Calculated properties

C18H10Cl2Sb2O4 (space group P21/c, monoclinic)
functional: HSE06+D3(BJ)
average DOS within approximately ±0.4 eV of the Fermi level: 0.048 states/eV per atom

TiSe2 (space group P63/mmc)
functional: GFN1-xTB (tight binding)
remark: doubtful: it relaxed to a cell whose proportions differ from the given one's by over 8%
mean atomic volume: 19.4 Å^3/atom
measured: TiSe2 (P-3m1): volume 21.80 Å³/atom (diffraction)

Bi2ScS4I (space group C2/m, monoclinic)
functional: PET-MAD-S 1.6 (machine-learned potential)
lowest optical phonon frequency at Γ (imaginary shown as negative): 39.12 cm-1

beta-acetonitrile (C2H3N)
functional: HSE12
theoretical E_gap: 8.69 eV

BN (space group P-6m2, hexagonal), +3% strain along [1-100], no Poisson relaxation
functional: r²SCAN+rVV10
average electron effective mass: 0.73 m₀

Ba2CuAgSb2 (space group P-6m2, hexagonal), +2% strain along [11-20], no Poisson relaxation
functional: GGA-PBEsol
strain energy: 3.271 meV per atom
uniaxial normal stress (compression negative): 1.937 GPa

KOsOBr4 (space group C2/m, monoclinic), ε_[001] = -1.6%, uniaxial
functional: rev-vdW-DF2
mean atomic volume: 24.9 Å^3/atom

ordered Zr1.5Ti0.5CGe (space group P3m1, trigonal)
functional: SOGGA11
E_form: -1.05 eV/atom

Nb3Mn (space group P4/nmm, tetragonal)
functional: GGA-PBEsol
remark: not the ground state
mean atomic volume: 15.8 Å^3/atom

Al3SbAs2 (space group P-3m1), P3m1 order with 17% unlike pairs
functional: GGA-PBEsol
E_form: -0.15 eV/atom

MoFe4Au (space group F-43m)
functional: MACE-MPA-0 (machine-learned potential)
E_form: 0.08 eV/atom

Sr2YScAg4Zn4 (space group C2/m, monoclinic)
functional: PET-OMat-S (machine-learned potential)
bulk elastic modulus: 47 GPa

NiZnGe6N6 (space group Fm-3m, cubic)
functional: HSE
theoretical min. direct gap: 0.992 eV
harmonic mean of the directional hole effective masses: 1.025 m₀

SnV2O6 (space group C2/c, monoclinic)
functional: r²SCAN
average distance from the V site to its 6 nearest neighbors: 1.917 Å

Ti3V3MoCo (space group Fmmm, orthorhombic)
functional: SG4
remark: doubtful: it includes the strain energy of another functional's geometry
relative energy vs. R-3 ordering: 10.51 meV per atom

Zr4VCrN6 (space group C2/m, monoclinic)
functional: r²SCAN
average DOS within approximately ±0.4 eV of the Fermi level: 0.314 states/eV per atom
spin polarization ratio near the Fermi energy: -9.77 %
maximum spin magnetic moment on a single atom: 1.816 μB

Cu4Cd2Ge2SeSTe6 (space group Cm), -1.5% biaxial strain in the (001) plane
functional: N12
mean atomic volume: 25.9 Å^3/atom

ordered SrTe0.25Se0.75 (space group Imma, orthorhombic)
functional: DFT-LDA
remark: doubtful: it includes the strain energy of another functional's geometry
relative energy vs. P4/mmm ordering: -1.783 meV per atom

Co7Pd2 (space group P-62m, hexagonal)
functional: DFT-LDA
net magnetization: 1.33 μB/atom

Al6Se5S (space group P3m1, trigonal), at 1 GPa
functional: r²SCAN+D4
average electron effective mass: 0.46 m₀

CdN3 (space group P21/c, monoclinic), at 12 GPa
functional: r²SCAN+D3(BJ)
mean atomic volume: 12.1 Å^3/atom

V3NiN (space group Pm-3m)
functional: HSE
remark: doubtful: a missing or small moment may come from starting with too little spin, or none
E_form: -0.56 eV/atom

FeNi2Ge (space group Fm-3m, cubic)
functional: DFT-LDA
mean atomic volume: 11.1 Å^3/atom

Pb4Ge7C5 (space group Pm, monoclinic)
functional: r²SCAN
mean atomic volume: 19.9 Å^3/atom